Calculated properties

According to HISS, hexagonal CuMn4C2As (No. 187) (on the lattice of Mn4AuC2As) has a net magnetic moment μ of 1.91 μB/atom.

According to r²SCAN, cubic Ga4Co8NbTa3 (No. 221) (spins ferromagnetic) has a net magnetic moment μ of 0.50 μB/atom.

According to GGA-PBEsol, cubic MoTl4S4 (No. 215) (remark: doubtful) has a net magnetic moment μ of 0.03 μB/atom.

At the GGA-PBEsol level, Fe2CoNi5 (Pmmm) shows a net magnetic moment μ of 1.27 μB/atom.

At the r²SCAN level, trigonal Cu5NiIr4 (No. 156) shows a net magnetic moment μ of 0.08 μB/atom.

At the GGA-PBEsol level, orthorhombic CoIr3Ru2 (No. 38) (-1% uniaxial strain along [100]) shows a net magnetic moment μ of 0.14 μB/atom.

According to HSE, rhombohedral FeCdC2O6 (No. 148) (spins alternating (0001) planes) has a net magnetic moment μ of 0.00 μB/atom.

At the HISS level, rhombohedral VMgN2 (No. 166) (spins alternating (11-20) planes) shows a net magnetic moment μ of 0.00 μB/atom.

According to SOGGA11, tetragonal NiPd3Fe4 (No. 139) has a net magnetic moment μ of 1.60 μB/atom.

According to r²SCAN, monoclinic Pt3Fe8Pd (No. 10) has a net magnetic moment μ of 2.14 μB/atom.

According to WC, tetragonal CuZn7O8 (No. 123) (+2% biaxial strain in the (110) plane) has a net magnetic moment μ of 0.03 μB/atom.

At the GGA-PBEsol level, L10 AuFe shows a net magnetic moment μ of 1.46 μB/atom.

At the r²SCAN level, cubic CoRhMnGe (No. 216) (+1% uniaxial strain along [111]) shows a net magnetic moment μ of 1.26 μB/atom. Measurements on CoRhMnGe (LiMgPdSn-type (Y-type) cubic Heusler, F-43m) find a saturation moment per atom of 1.225 μB (5 K, vibrating sample magnetometry up to 50 kOe).

At the r²SCAN level, WFe2Ni (P4/mmm) (-1.6% biaxial strain in the (001) plane) shows a net magnetic moment μ of 0.51 μB/atom.

According to GGA-PBEsol, tetragonal Co4TiGe3 (No. 139) (-2.4% biaxial strain in the (001) plane) has a net magnetic moment μ of 0.24 μB/atom.

According to HISS, VNi7 (Fm-3m) has a net magnetic moment μ of 1.11 μB/atom.